DFT results

Q: What does TPSS give for InAl4GaN6 (space group Pm)?
A: The cell volume per atom is 11.5 Å3/atom.

Q: What does PET-OMAD-S (machine-learned potential) give for SiGe (space group Iba2)?
A: The cell volume per atom is 19.3 Å3/atom.

Task: estimate the PBE+D3(BJ) result for PdTa2S4Se2 (space group Cm).
Answer: cell volume per atom 19.6 Å3/atom

Q: What does PBEsol give for Cd4SeS3 (space group P-43m)?
A: The cell volume per atom is 25.6 Å3/atom.

Q: What does PBE give for cubic ordered Si0.5Sn0.125Ge0.375 (space group P-43m)?
A: The cell volume per atom is 23.4 Å3/atom.

Q: What does PET-OMat-S (machine-learned potential) give for monoclinic In1 N6 Sc3 Y2 (space group C2/m)?
A: The cell volume per atom is 12.8 Å3/atom.

Task: estimate the PBE result for L10 NiFe (space group P4/mmm).
Answer: cell volume per atom 11.3 Å3/atom
Experiment gives it a volume of 11.49 Å³/atom (diffraction).

Task: estimate the PBEsol result for hexagonal Ba1 Tl2 (space group P6_3/mmc).
Answer: cell volume per atom 32.9 Å3/atom

Task: estimate the PBEsol result for rhombohedral Al1 As1 B1 Sb1 (space group R3m).
Answer: cell volume per atom 20.5 Å3/atom

Q: What does r²SCAN give for polar orthorhombic ZrO2?
A: The cell volume per atom is 11.4 Å3/atom.
In experiments on ZrO2 (Pca21), the volume is 11.28 Å³/atom (diffraction).

Task: estimate the r²SCAN result for hexagonal diamond Si (space group P63/mmc).
Answer: cell volume per atom 20.2 Å3/atom
In experiments on Si (Fd-3m), the volume is 20.02 Å³/atom (diffraction).

Task: estimate the SevenNet-l3i5 (machine-learned potential) result for tetragonal Ba1 Cu2 O2 (space group I4_1/amd).
Answer: cell volume per atom 17.0 Å3/atom
In the lab, it shows a volume of 16.48 Å³/atom (diffraction).

Task: estimate the r²SCAN result for NaH (space group Fm-3m).
Answer: cell volume per atom 13.7 Å3/atom
In experiments on NaH (Fm-3m), the volume is 14.53 Å³/atom (diffraction).

Task: estimate the r²SCAN result for monoclinic Ir1 Pt3 Si4 (space group Cm).
Answer: cell volume per atom 14.8 Å3/atom

Q: What does r²SCAN give for monoclinic ordered Ti0.5Zr0.5Si2 (space group Pm)?
A: The cell volume per atom is 15.5 Å3/atom.

Task: estimate the r2SCAN+D3(BJ) result for Mo2S3Se (space group Pm).
Answer: cell volume per atom 18.5 Å3/atom

Q: What does MACE-MPA-0 (machine-learned potential) give for Mn3Cu2AuSn2 (space group Pm)?
A: The cell volume per atom is 15.9 Å3/atom.

Q: What does PET-OMat-S (machine-learned potential) give for orthorhombic ordered HgS0.25Te0.75 (space group Fmm2)?
A: The cell volume per atom is 34.2 Å3/atom.

Q: What does PBE give for monoclinic Al1 Ga2 In3 S4 Te4 (space group Pm)?
A: The cell volume per atom is 27.8 Å3/atom.

Q: What does r²SCAN give for trigonal ordered Cd0.5Zn0.5Te (space group P3m1)?
A: The cell volume per atom is 31.8 Å3/atom.

Q: What does r²SCAN give for orthorhombic Mo1 P2 (space group Cmc2_1)?
A: The cell volume per atom is 14.8 Å3/atom.

Task: estimate the MACE-MPA-0+D3(BJ) (machine-learned potential) result for trigonal Al2 Ga1 Sb3 (space group P3m1).
Answer: cell volume per atom 28.9 Å3/atom

Task: estimate the PBE result for monoclinic Ta2 Ti1 W3 (space group P2/m).
Answer: cell volume per atom 16.7 Å3/atom

Q: What does PBEsol give for Ca2NI (space group R-3m)?
A: The cell volume per atom is 22.0 Å3/atom.

Task: estimate the PBEsol result for GeSi2C2Sn (space group I-4m2).
Answer: cell volume per atom 15.3 Å3/atom

Q: What does MACE-MPA-0 (machine-learned potential) give for LaSbTe (space group P4/nmm)?
A: The cell volume per atom is 31.8 Å3/atom.

Q: What does PBEsol give for orthorhombic Ge8 Hf1 Nb2 Ti1 (space group C222)?
A: The cell volume per atom is 16.3 Å3/atom.

Task: estimate the optB88-vdW result for NiRuSi4 (space group P4/mmm).
Answer: cell volume per atom 14.7 Å3/atom

Task: estimate the PBEsol result for tetragonal Co1 Cu1 Ni1 (space group I4mm).
Answer: cell volume per atom 10.7 Å3/atom

Task: estimate the PBE result for orthorhombic ordered Al0.25Ga0.75N (space group Amm2).
Answer: cell volume per atom 11.8 Å3/atom

Q: What does PBE give for rhombohedral Mo1 Na2 O6 Zr1 (space group R3)?
A: The cell volume per atom is 12.5 Å3/atom.

Q: What does SevenNet-0 (machine-learned potential) give for cubic Pb1 S4 Sn3 (space group Pm-3m)?
A: The cell volume per atom is 25.5 Å3/atom.